Simulation summary

Calculations on tellurium trioxide [P6₃22] with r²SCAN yield a cell volume per atom of 10.9 Å³ per atom. When TeO3 (R-3c) is measured, the volume is 11.27 Å³/atom (diffraction). With LDA, we obtain for Hf3Sb2 [R-3m] a cell volume per atom of 22.7 Å³ per atom. Calculations on Ba₃SnS₄ [Pmm2] (P = 8 GPa) with HSE yield a cell volume per atom of 26.0 Å³ per atom. Calculations on BaCa8AsP5 [P1] with r²SCAN yield a cell volume per atom of 28.4 Å³ per atom. With HSE, we obtain for La₄AlGa₃ [Cm] (+1% equibiaxial strain in (001)) a cell volume per atom of 29.1 Å³ per atom. Calculations on SrCaHgF₆ [Imm2] with SevenNet-l3i5 (machine-learned potential) yield a cell volume per atom of 15.3 Å³ per atom. Calculations on RhO₂F₆ [P-1] with MACE-MPA-0+D3(BJ) (machine-learned potential) yield a cell volume per atom of 16.0 Å³ per atom. Experimentally, it has a volume of 12.90 Å³/atom (diffraction). Calculations on Mo₂Pt₂Se₇Te [P3m1] with LDA yield a cell volume per atom of 20.6 Å³ per atom. Calculations on BaCF [C2/m] (-1.2% equibiaxial strain in (001)) with PET-MAD-S 1.6 (machine-learned potential) yield a cell volume per atom of 21.2 Å³ per atom. With OFR2, we obtain for Cr₂PtAu₅ [I4/mmm] a cell volume per atom of 16.2 Å³ per atom. With SevenNet-0+D3(BJ) (machine-learned potential), we obtain for Zn3SeTeS [Cc] a cell volume per atom of 23.3 Å³ per atom. With LDA, we obtain for ScZrPSe [R3m] a cell volume per atom of 18.6 Å³ per atom. Calculations on Be₄IrGa [F-43m] with r²SCAN yield a cell volume per atom of 9.5 Å³ per atom. With r²SCAN, we obtain for Zn2SSe [Pmn21] a cell volume per atom of 21.1 Å³ per atom. Calculations on Sc₃BC₃ [P4/mmm] with HISS yield a cell volume per atom of 12.3 Å³ per atom. Calculations on Ti₆Zn₂C [P-62m] with MACE-MPA-0 (machine-learned potential) yield a cell volume per atom of 14.7 Å³ per atom. With AM05, we obtain for ZrTiWSi₆ [P2] a cell volume per atom of 14.3 Å³ per atom. With HSEsol, we obtain for KAg2PTe4 [I-42m] a cell volume per atom of 31.4 Å³ per atom. Calculations on A15 Mo₃Sn [Pm-3n] (+1.6% equibiaxial strain in (110)) with r²SCAN yield a cell volume per atom of 16.8 Å³ per atom. With HSE, we obtain for rubidium tetrachlorozincate [I4/mmm] a cell volume per atom of 29.1 Å³ per atom. Experimentally, Rb2ZnCl4 (Pnma) has a volume of 29.95 Å³/atom (diffraction). With optB88-vdW, we obtain for Ca4MgZnP2As2 [Cm] a cell volume per atom of 23.9 Å³ per atom. Calculations on LiSc₂NbO₆ [R3] with PBEsol0+SOC yield a cell volume per atom of 11.2 Å³ per atom. Calculations on platinum monosulfide [P4₂/mmc] (P = 9 GPa) with LDA yield a cell volume per atom of 16.9 Å³ per atom. Experiment gives PtS (P42/mmc) at ambient pressure a volume of 18.36 Å³/atom (diffraction). Calculations on hcp Al [P63/mmc] (+0.8% uniaxial strain along [0001]) with HISS yield a cell volume per atom of 16.3 Å³ per atom. Measurements on unstrained Al (Fm-3m) find a volume of 16.60 Å³/atom (diffraction).